Computed values

Compound; Symmetry; Case; experiment; Functional; Remark; Result
Na₂PbGeCl₆; #146; -; -; r2SCAN meta-GGA; -; conduction-band effective mass 0.94 m_0
V3Mo5; Im-3m; -; -; PET-OMAD-S (machine-learned potential); -; "Hill shear modulus 71.15 GPa; Hill Young's modulus EH 193.4 GPa; elastic stiffness constant C11 376.1 GPa; elastic stiffness constant C12 155.0 GPa; elastic stiffness constant C44 52.58 GPa; isotropic Poisson ratio (VRH) 0.359"
Heusler ScCu2In; Fm-3m; -; -; LDA+U; -; lowest optical-branch frequency at the BZ center (negative for an imaginary mode) 123.0 1/cm
MgSc₂In; #225; -; -; BLYP; -; atomic volume 23 Å^3/atom
Be₃ZnSe₄; #215; -; -; PET-OMAD-S (machine-learned potential); -; formation energy per atom -0.8 eV atom⁻¹
Ta2CN; Amm2; -; -; r2SCAN+rVV10; -; formation energy per atom -0.9 eV atom⁻¹
Ga₆Se₅S; #156; -; -; rVV10; -; formation energy per atom -0.6 eV atom⁻¹
SrHOI; P63mc; -1% biaxial strain in the (0001) plane; -; HSE06+BSE; -; refractive index n at 589 nm with electron-hole interaction 2.016
TiMo2RuN4; P-3m1; -; -; r2SCAN+SOC; -; formation energy per atom -0.6 eV atom⁻¹
ZrRu₂In; #225; -; -; DFT (PBEsol); -; "elastic stiffness constant C44 91.66 GPa; Drude ħω_p (rms average over x, y and z) 4.225 eV; direction-averaged ρλ 9.793 10⁻¹⁶ Ω m²; isotropic Poisson ratio (VRH) 0.324; longitudinal sound speed in the polycrystalline material 5.392 km s⁻¹; polycrystalline shear wave velocity 2.749 km s⁻¹"
Zn₂Ga₂S₅; #164; -; -; optB88-vdW; -; formation energy per atom -0.8 eV atom⁻¹
Y6AlGaN2; Fm-3m; -; -; PET-OMat-S (machine-learned potential); -; atomic volume 22 Å^3/atom
V₄CN; #12; -; -; revTPSS; -; average DOS within approximately ±0.2 eV of the Fermi level 0.558 states/eV per atom
Au₂CuAl; #123; -; -; DFT (PBEsol); -; bulk elastic modulus 158 GPa
ScGa₂AlN₄; #166; -; -; OFR2; -; formation energy per atom -1.0 eV atom⁻¹
Fe₂CrCSn; #123; -; -; PET-OMat-S (machine-learned potential); -; lowest optical-branch frequency at the BZ center (negative for an imaginary mode) 109.4 1/cm
chalcopyrite CuInS2; I-42d; -3% biaxial strain in the (100) plane; unstrained CuInS2 (I-42d): volume = 21.04 Å³/atom (diffraction); WC; -; atomic volume 20 Å^3/atom
W₂TiSiC₄; #156; +1% biaxial strain in the (0001) plane; -; PET-MAD-S 1.6 (machine-learned potential); -; atomic volume 12 Å^3/atom
As₄Se₄Br₃Cl; #8; on the lattice of Sb4Se4Br3Cl; -; PET-MAD-S 1.6+D3(BJ) (machine-learned potential); without LO-TO splitting; ω_max(Γ) 300 1/cm
Ta₂Fe; #164; at 2.5 GPa; -; r2SCAN meta-GGA; -; lowest optical-branch frequency at the BZ center (negative for an imaginary mode) 135.4 1/cm
MgZn₄Se₂Te₃; #160; +1% uniaxial strain along [1-100]; -; r2SCAN meta-GGA; -; atomic volume 27 Å^3/atom
TaNi; #63; -; -; DFT-LDA; -; atomic volume 14 Å^3/atom
BeMg3O4; I-42m; -; -; DFT (PBEsol); -; εs 7
CaCu₂SiS₄; #121; -; -; DFT (PBEsol); -; εs 11
Mg₄Zn₃CdIn₄; #215; -; -; PET-OMat-S (machine-learned potential); -; "polycrystalline shear wave velocity 1.862 km s⁻¹; θD from the mean sound velocity 217.3 K"
In₂Te₃; #109; -; -; DFT-LDA; without LO-TO splitting; ω_max(Γ) 207 1/cm
TiTaNi; #69; -; -; DFT (PBEsol); -; "lowest optical-branch frequency at the BZ center (negative for an imaginary mode) 97.28 1/cm; electron-phonon coupling constant λ 0.625; electron mean free path (EMFP) at room temperature 2.183 nm"
TaAu₃; #123; -; -; DFT (PBEsol); -; formation energy per atom -0.1 eV atom⁻¹
Mn₂CSb; #194; -; -; r2SCAN meta-GGA; -; magnetic moment 1.3 μ_B/atom
TiSn3Se8; P2/m; -; -; r2SCAN meta-GGA; -; average DOS within approximately ±0.4 eV of the Fermi level 0.250 states/eV per atom
NaCl-type ScSe; -; +2% biaxial strain in the (001) plane, other dimensions held; -; LAK; -; "average DOS within approximately ±0.2 eV of the Fermi level 0.675 states/eV per atom; mean carrier speed at the Fermi energy 6.080 10⁵ m/s; strain energy Es 10.06 meV atom⁻¹; mean in-plane normal stress in the tension-positive convention 4.068 GPa"
Na3As-type Li₃P; -; at 3 GPa; -; DFT (PBEsol); -; lowest optical-branch frequency at the BZ center (negative for an imaginary mode) 131.6 1/cm